DFT results

[HSE06] CdCoC4N4Se4 (space group I-4, #82): magnetic moment per atom = 0.21 μB per atom
[PET-OMAD-S (machine-learned potential)] In8AlGaAs10 (space group Cm, #8), ε_[010] = -1%, uniaxial: E(ε) − E(0) = 0.577 meV per atom, σ (uniaxial, tension positive) = -0.713 GPa
[WC] Ag3Bi2 (space group C2/m, #12): density of states within about 0.2 eV of the Fermi energy = 0.372 states/eV per atom
[PBEsol] Cu2CdSnSe4 (space group Fmm2, #42): calculated band gap = 0.00 eV; vs measured: Cu2CdSnSe4 (tetragonal, I-42m): band gap = 0.96 eV
[HSE06] RbLiHgSe2 (space group I-4m2, #119) (remark: doubtful: it includes the strain energy of another functional's geometry): formation energy per atom = -0.99 eV per atom
[HSE06] Mg2Zn3SSe4 (space group R3m, #160): calculated minimum vertical band gap = 2.743 eV
[r2SCAN] CuInSeS (space group P1, #1), ordering with P1 symmetry, 58% of pairs unlike: atomic volume = 22.9 Å^3/atom
[rVV10] 1T-TiTe2, ε_[11-20] = -0.5%, uniaxial: atomic volume = 27.9 Å^3/atom; vs measured: unstrained TiTe2 (P-3m1): volume = 26.76 Å³/atom (diffraction)
[MVS] CsKPb2As2 (space group P3m1, #156): calculated band gap = 0.90 eV
[r2SCAN] Y2Ti2Rh3 (space group R-3m, #166): atomic volume = 20.1 Å^3/atom
[HSE06] Na4LiI5 (space group R-3m): lattice parameter a = 4.511 Å, c = 55.64 Å, crystal density = 3.726 g/cm^3, mean nearest-neighbour (NN) spacing = 3.182 Å, min. Na–1NN distance = 3.223 Å, first-shell Na bond distance (max.) = 3.237 Å
[PET-MAD-S 1.6 (machine-learned potential)] CuS (space group F-43m, #216): formation energy per atom = -0.30 eV per atom; vs measured: CuS (P63/mmc): formation enthalpy = -53.1 kJ/mol (298 K)
[r2SCAN] Cd3Be2STe4 (space group Cm, #8): electron band mass = 0.17 m0
[HSE06] SrCuSi (space group P63/mmc): density of states within about 0.2 eV of the Fermi energy = 0.408 states/eV per atom
[HSE06] ZrRhAl (space group P-62m, #189) (remark: without LO-TO splitting): highest-frequency Γ mode without LO–TO splitting = 341 cm^-1
[HSE06] Sc2Rh4ZnGe (space group R-3m, #166): density of states within about 0.2 eV of the Fermi energy = 0.107 states/eV per atom
[HSE06] PtCuNi (space group P3m1) (remark: doubtful): formation energy per atom = -0.10 eV per atom
[ωB97X] NaAg2AlCl6 (space group R3, #146), under biaxial strain of +2.4% in the (10-10) plane: calculated minimum vertical band gap = 9.168 eV
[PBEsol] V2Ag5 (space group I4/mmm): atomic volume = 15.6 Å^3/atom
[HSE12] Zr4PdNi (space group I422, #97): density of states within about 0.2 eV of the Fermi energy = 0.601 states/eV per atom
[HSE06] La2S2Te (space group Immm): formation energy per atom = -2.23 eV per atom
[vdW-DF3-opt2] H8NC3Cl (space group P21/c, #14), ε_[010] = +2.4%, uniaxial: harmonic mean of the directional hole effective masses = 3.253 m0
[PBEsol] Co2Au2GaSb (space group P-6m2, #187): lattice parameter a = 4.259 Å, c = 5.699 Å, crystal density = 13.04 g/cm^3, mean nearest-neighbour (NN) spacing = 2.550 Å
[OFR2] YHgPb (space group P63mc, #186): density of states within about 0.2 eV of the Fermi energy = 0.363 states/eV per atom